Simulation summary

Within GGA-PBEsol, Si3C2Ge (I-4m2, #119) is found to have a unit cell dimension a of 3.259 angstrom, a length of lattice vector c of 14.90 angstrom, a density of 3.797 g/cm^3, an average distance from each atom to its closest neighbor of 1.990 angstrom and a shortest interatomic distance d_min of 1.919 angstrom.
The Pb_Bi defect (site 2 of 2) in Bi2FeAlO6 (R3, #146) (1/6 substitution) was studied in GGA-PBE, where its unit cell dimension a equals 5.526 angstrom, its length of lattice vector c equals 13.73 angstrom, its mean dopant–neighbour distance over the 6 closest atoms equals 2.568 angstrom and its volumetric strain based on volume per atom equals -1.370 %.
Within r²SCAN, MgIn (Amm2, #38) is found to have a unit cell dimension a of 4.760 angstrom, a lattice constant b of 3.371 angstrom, a length of lattice vector c of 5.888 angstrom, a density of 4.891 g/cm^3, an average distance from each atom to its closest neighbor of 3.078 angstrom and an average distance between In and its 12 nearest neighbours of 3.232 angstrom.
Cd5SeTe4 (R3m, #160) was studied in GGA-PBEsol, where its unit cell dimension a equals 4.538 angstrom, its length of lattice vector c equals 55.48 angstrom, its density equals 5.797 g/cm^3, its average distance from each atom to its closest neighbor equals 2.757 angstrom and its shortest interatomic distance d_min equals 2.640 angstrom.
Within GGA-PBEsol, Nb2AsP (Pc) is found to have a unit cell dimension a of 4.781 angstrom, a lattice constant b of 4.782 angstrom, a length of lattice vector c of 6.195 angstrom, a density of 7.415 g/cm^3, an average distance from each atom to its closest neighbor of 2.544 angstrom and a lattice angle β of the conventional cell of 112.7 degrees.
Experiment gives LiGaGe (hexagonal, P63mc) a density of 4.84 g/cm³ (from lattice constants). LiGaGe (F-43m, #216) was studied in GGA-PBEsol, where its unit cell dimension a equals 5.974 angstrom, its density equals 4.651 g/cm^3, its average distance from each atom to its closest neighbor equals 2.587 angstrom and its average distance between Ge and its 4 nearest neighbours equals 2.587 angstrom.
The Cl_Br defect in In2PBr (Pmn21, #31) (1/8 substitution) was studied in PBE+D3(BJ), where its unit cell dimension a equals 3.849 angstrom, its lattice constant b equals 11.06 angstrom, its length of lattice vector c equals 5.487 angstrom, its mean dopant–neighbour distance over the 2 closest atoms equals 2.630 angstrom and its volumetric strain based on volume per atom equals -1.287 %.
Within GGA-PBE, the Li_Mg defect in MgCdSTe (P3m1, #156) (+1% biaxial strain in the (0001) plane (indexed on the ordered cell), 1 in 9) is found to have a unit cell dimension a of 4.427 angstrom, a length of lattice vector c of 7.114 angstrom, a mean dopant–neighbour distance over the 4 closest atoms of 2.647 angstrom and a volumetric strain based on volume per atom of 0.264 %.
Measurements on KMgF3 (Pm-3m) find a = 4.01 Å (perovskite, cubic perovskite cell). Within GGA-PBE, cubic perovskite potassium magnesium fluoride is found to have a unit cell dimension a of 4.051 angstrom.
Within GGA-PBEsol, Ag2CuSn (Pmn21) is found to have a unit cell dimension a of 4.602 angstrom, a lattice constant b of 4.994 angstrom and a length of lattice vector c of 5.841 angstrom.
Within GGA-PBE, GaSc2N3 (P3m1, #156) is found to have a unit cell dimension a of 3.456 angstrom and a length of lattice vector c of 15.73 angstrom.
PbSnSTe (R3m, #160) was studied in GGA-PBE, where its unit cell dimension a equals 4.379 angstrom and its length of lattice vector c equals 21.58 angstrom.
CuZnS4 (P21/c, #14) was studied in GGA-PBE, where its unit cell dimension a equals 5.895 angstrom, its lattice constant b equals 5.909 angstrom, its length of lattice vector c equals 5.933 angstrom, its density equals 4.132 g/cm^3, its average distance from each atom to its closest neighbor equals 2.199 angstrom and its lattice angle β of the conventional cell equals 90.09 degrees.
Within GGA-PBE, Li2TaNbO6 (R-3) is found to have a unit cell dimension a of 5.208 angstrom, a length of lattice vector c of 13.85 angstrom and a density of 5.875 g/cm^3.
The Al_Co defect in A15 V3Co (1/8 substitution) was studied in GGA-PBE, where its unit cell dimension a equals 4.666 angstrom, its mean dopant–neighbour distance over the 12 closest atoms equals 2.643 angstrom and its volumetric strain based on volume per atom equals 1.160 %.
Within rev-vdW-DF2, As substituting for Te in 2H-MoTe2 (P63/mmc) (1 in 16) is found to have a unit cell dimension a of 3.532 angstrom, a length of lattice vector c of 13.76 angstrom, a mean dopant–neighbour distance over the 3 closest atoms of 2.548 angstrom and a volumetric strain based on volume per atom of -2.170 %.
The Bi_Sn defect in rock-salt tin selenide (Fm-3m, #225) (Bi doping level: 12.5%) was studied in GGA-PBEsol, where its unit cell dimension a equals 5.967 angstrom, its mean dopant–neighbour distance over the 6 closest atoms equals 2.992 angstrom and its volumetric strain based on volume per atom equals 0.780 %.
Within r²SCAN, ZrTi4N5 (Immm) is found to have a unit cell dimension a of 3.049 angstrom, a lattice constant b of 4.330 angstrom, a length of lattice vector c of 15.29 angstrom, a density of 5.804 g/cm^3, an average distance from each atom to its closest neighbor of 2.126 angstrom and a shortest interatomic distance d_min of 2.116 angstrom.
The In_Sn defect in Ge3Sn (P-3m1, #164) (1/8 substitution) was studied in GGA-PBEsol, where its unit cell dimension a equals 4.154 angstrom, its length of lattice vector c equals 13.73 angstrom, its mean dopant–neighbour distance over the 4 closest atoms equals 2.620 angstrom and its volumetric strain based on volume per atom equals -0.215 %.
Ti substituting for Ga (site 1 of 2) in defect chalcopyrite HgGa2Se4 (I-4) (10% Ti) was studied in GGA-PBE, where its unit cell dimension a equals 5.887 angstrom, its length of lattice vector c equals 11.10 angstrom, its mean dopant–neighbour distance over the 4 closest atoms equals 2.469 angstrom and its volumetric strain based on volume per atom equals 0.758 %.
The Li_Pb defect (site 6 of 6) in Pb6SSe3Te2 (P3m1, #156) (1/18 substitution) was studied in r²SCAN, where its unit cell dimension a equals 4.392 angstrom, its length of lattice vector c equals 21.64 angstrom, its mean dopant–neighbour distance over the 6 closest atoms equals 3.009 angstrom and its volumetric strain based on volume per atom equals -1.937 %.
The Zn_Cd defect in orthorhombic cadmium stannate (1/8 substitution) was studied in r²SCAN, where its unit cell dimension a equals 5.542 angstrom, its lattice constant b equals 9.947 angstrom, its length of lattice vector c equals 3.194 angstrom, its mean dopant–neighbour distance over the 6 closest atoms equals 2.239 angstrom and its volumetric strain based on volume per atom equals -1.787 %.
The Ge_Al defect (site 1 of 2) in rhombohedral aluminum carbide (1/16 substitution) was studied in GGA-PBEsol, where its unit cell dimension a equals 3.341 angstrom, its length of lattice vector c equals 24.95 angstrom, its mean dopant–neighbour distance over the 4 closest atoms equals 1.997 angstrom and its volumetric strain based on volume per atom equals 0.036 %.
Experiment gives NaTaO3 (Pm-3m) a = 3.89 Å (E2_1 (perovskite type), listed as cubic, diffraction). Experiment gives NaTaO3 (Pnma) a density of 7.127 g/cm³ (single crystal). Within DFT-LDA, cubic NaTaO3 (Pm-3m) is found to have a unit cell dimension a of 3.925 angstrom, a density of 6.920 g/cm^3, an average distance from each atom to its closest neighbor of 2.125 angstrom and an average distance between Ta and its 6 nearest neighbours of 1.962 angstrom.
Within GGA-PBEsol, Ta substituting for Nb in TiNbCo4 (F-43m) (1 in 4) is found to have a unit cell dimension a of 6.592 angstrom, a mean dopant–neighbour distance over the 16 closest atoms of 2.762 angstrom and a volumetric strain based on volume per atom of 0.116 %.
Within GGA-PBEsol, iron antimonate (Cmmm, #65) is found to have a unit cell dimension a of 6.454 angstrom, a lattice constant b of 6.683 angstrom and a length of lattice vector c of 3.092 angstrom.
Within GGA-PBEsol, Pb2CdS2Se (P-3m1, #164) is found to have a unit cell dimension a of 4.097 angstrom, a length of lattice vector c of 10.03 angstrom, a density of 7.631 g/cm^3, an average distance from each atom to its closest neighbor of 2.858 angstrom and a shortest interatomic distance d_min of 2.752 angstrom.
The Sb_Ge defect in Sn2HfGeN4 (Cm, #8) (1/4 substitution) was studied in GGA-PBE, where its unit cell dimension a equals 9.652 angstrom, its lattice constant b equals 5.931 angstrom, its length of lattice vector c equals 5.419 angstrom, its mean dopant–neighbour distance over the 4 closest atoms equals 2.130 angstrom and its volumetric strain based on volume per atom equals 2.881 %.
Ca3H2I4 (I4/mmm) was studied in r²SCAN, where its unit cell dimension a equals 9.051 angstrom, its length of lattice vector c equals 8.596 angstrom, its density equals 2.971 g/cm^3, its average distance from each atom to its closest neighbor equals 2.650 angstrom and its shortest interatomic distance d_min equals 2.149 angstrom.
Rb2SnF6 (P-3m1) was studied in r²SCAN, where its unit cell dimension a equals 6.044 angstrom.
The Si_As defect in In4Sb3As (P-43m, #215) (1/4 substitution) was studied in GGA-PBE, where its unit cell dimension a equals 6.517 angstrom, its mean dopant–neighbour distance over the 4 closest atoms equals 2.639 angstrom and its volumetric strain based on volume per atom equals -0.532 %.
Experiment gives NaPt3B (P6/mmm) a = 5.547, c = 5.504 Å (diffraction). NaPt3B (P6/mmm, #191) was studied in r²SCAN, where its unit cell dimension a equals 5.552 angstrom and its length of lattice vector c equals 5.535 angstrom.